First-principles data

rhombohedral YAsO₃ (space group R3m); DFT-LDA; V/N 16.5 Å3/atom
monoclinic WAlS₄ (space group C2/m); optB88-vdW; V/N 18.7 Å3/atom
tetragonal InSc₂Hf (space group P4/mmm); r2SCAN+SOC; V/N 22.7 Å3/atom
V2MoAl (space group Ama2); optPBE-vdW; V/N 14.4 Å3/atom
tetragonal BaMg₂Cu₂ (space group I4/mmm), -1.5% uniaxial strain along [001]; SG4; V/N 22.8 Å3/atom
tetragonal MgLa₂ (space group P4/mmm); r2SCAN+D3(BJ); V/N 32.6 Å3/atom
trigonal AgPd (space group P3m1); vdW-DF3-opt2; V/N 16.0 Å3/atom
rhombohedral AuAlS₂ (space group R-3m); HSE; V/N 19.4 Å3/atom
rhombohedral CaB₂SnO₆ (space group R-3c); HISS+SOC; V/N 11.0 Å3/atom; vs experiment: CaB2SnO6 (R-3): volume 10.96 Å³/atom (diffraction)
monoclinic Na₂Tl₃Br₅ (space group C2/m); MACE-MPA-0 (machine-learned potential); V/N 34.4 Å3/atom
Hg3SbAs2P3 (space group Cm); r2SCAN+D3(BJ); V/N 25.9 Å3/atom
tetragonal NbRuNiAl (space group I-4m2), at 4 GPa; GGA-PBEsol; V/N 13.6 Å3/atom
cubic antiperovskite Ca₃GeO; rev-vdW-DF2; V/N 20.7 Å3/atom; vs experiment: volume 21.14 Å³/atom (diffraction)
hexagonal ZrSe (space group P6₃mc); SevenNet-0 (machine-learned potential); V/N 24.3 Å3/atom
rhombohedral KNa₂BiBr₆ (space group R3), +0.8% biaxial strain in the (0001) plane; MACE-MPA-0 (machine-learned potential); V/N 35.8 Å3/atom
tetragonal La₂FeAlO₆ (space group I4/m), +3% biaxial strain in the (001) plane; HISS (remark: not the ground state); V/N 11.8 Å3/atom